{"compound": "InSbSeTe2", "space_group": "R3m, No. 160", "system": "free-standing 2D crystal, 2 layers", "method": "DFT-HSE06", "remark": "doubtful", "electron affinity [eV]": 4.7}
{"compound": "copper(I) chloride (CuCl)", "system": "thin (110)-oriented layer, about 9 Å thick, with I for the outermost Cl", "method": "MS2", "electron affinity [eV]": 3.7}
{"compound": "(10-10) wurtzite zinc oxide surface", "space_group": "P6_3mc, No. 186", "system": "8.4 Å film", "method": "DFT-PBEsol", "electron affinity [eV]": 4.8, "measured": "electron affinity = 4.6 eV ((10-10) face)"}
{"compound": "MgZnO2", "space_group": "P4/mmm", "system": "(110) surface, 4.2 Å film", "method": "DFT-PBEsol", "electron affinity [eV]": 3.4}
{"compound": "InScO3", "space_group": "C2/m", "system": "(100) surface, 5.7 Å film", "method": "DFT (LDA)", "electron affinity [eV]": 4.6}
{"compound": "3R-molybdenum diselenide", "system": "free-standing 2D crystal, 1 layer", "method": "DFT-HSE06", "remark": "doubtful: the step to a band edge, which was taken from another method's bands, may not hold here", "electron affinity [eV]": 3.6}
{"compound": "(100) rutile tin dioxide surface", "space_group": "P4_2/mnm, No. 136", "system": "7.2 Å film", "method": "DFT-PBEsol", "electron affinity [eV]": 6.3, "measured": "SnO2 (P42/mnm): electron affinity = 4.9 eV"}
{"compound": "zirconium titanate (ZrTiO4)", "space_group": "C2/m, No. 12", "system": "(100) surface plane, 12.1 Å film", "method": "MS2", "electron affinity [eV]": 4.0}
{"compound": "alpha-tin monoxide", "system": "free-standing 2D crystal, 4 layers", "method": "PBE+D3(BJ)", "electron affinity [eV]": 3.9, "measured": "SnO (P4/nmm): electron affinity = 3.8 eV (printed film about 4 nm thick, UPS)"}
{"compound": "(010) monoclinic lithium zirconate surface", "system": "4.5 Å film", "method": "HSE06@PBE", "electron affinity [eV]": 2.2}
{"compound": "(110) rock-salt tin selenide surface", "system": "4.2 Å film", "method": "DFT-PBEsol", "electron affinity [eV]": 3.7, "measured": "SnSe (orthorhombic (GeS-type, Pnma)): electron affinity = 4.03 eV ((100) face, photoemission plus optical absorption)"}
{"compound": "(11-20) Ga2AlN3 surface", "space_group": "P3m1, No. 156", "system": "7.9 Å film", "method": "DFT-PBEsol", "electron affinity [eV]": 3.9}
{"compound": "aluminum antimonide (AlSb)", "space_group": "F-43m, No. 216", "system": "(110) surface plane, 13.1 Å film", "method": "DFT-PBE", "electron affinity [eV]": 4.1, "measured": "electron affinity = 3.65 eV (single crystal, (110) face, photoelectric threshold minus gap)"}
{"compound": "Zn2STe", "space_group": "R3m", "system": "(11-20) surface, 8.1 Å film", "method": "DFT (LDA)", "electron affinity [eV]": 3.6}
{"compound": "(100) cubic germanium telluride surface", "system": "12.0 Å film", "method": "DFT-r2SCAN", "remark": "doubtful: the cells may differ in a second way, such as a distortion that only some of them made, so their differences needn't come from the stated change", "electron affinity [eV]": 3.8, "measured": "GeTe (R3m): electron affinity = 4.2 eV (2e+20 carriers per cm³, from Al-Al2O3-GeTe junction, tunnelling)"}
{"compound": "molybdenum sulfide selenide (MoSeS)", "system": "free-standing 2D crystal", "method": "DFT-r2SCAN", "remark": "doubtful", "electron affinity [eV]": 4.3}
{"compound": "sinoite (disilicon dinitride oxide)", "system": "(010) surface plane, 5.5 Å film", "method": "HSE06@PBE", "electron affinity [eV]": 3.2}
{"compound": "(110) zinc-blende gallium nitride surface", "system": "8.0 Å film", "method": "HSE06@PBE", "electron affinity [eV]": 4.1, "measured": "GaN (P63mc): electron affinity = 4.1 eV"}
{"compound": "platinum disulfide (PtS2)", "space_group": "P-3m1, No. 164", "system": "free-standing 2D crystal, 5 layers", "method": "rev-vdW-DF2", "electron affinity [eV]": 5.0}
{"compound": "germanium diselenide (GeSe2)", "space_group": "Fdd2, No. 43", "system": "(010) surface plane, 21.3 Å film", "method": "PBE0@PBE", "electron affinity [eV]": 3.7}
{"compound": "(001) GeSiO4 surface", "space_group": "P2_1/c, No. 14", "system": "9.4 Å film", "method": "PBE+D3(BJ)", "electron affinity [eV]": 4.5}
{"compound": "Ge2SSe", "space_group": "P2_1/m, No. 11", "system": "free-standing 2D crystal, 2 layers", "method": "DFT-PBE", "electron affinity [eV]": 3.6}
{"compound": "Cd2SeTe", "space_group": "P3m1", "system": "(11-20) surface, 4.5 Å film", "method": "HSEsol", "electron affinity [eV]": 3.4}
{"compound": "GaAlNAs", "space_group": "P3m1", "system": "(11-20) surface, 7.0 Å film", "method": "DFT (LDA)", "electron affinity [eV]": 4.0}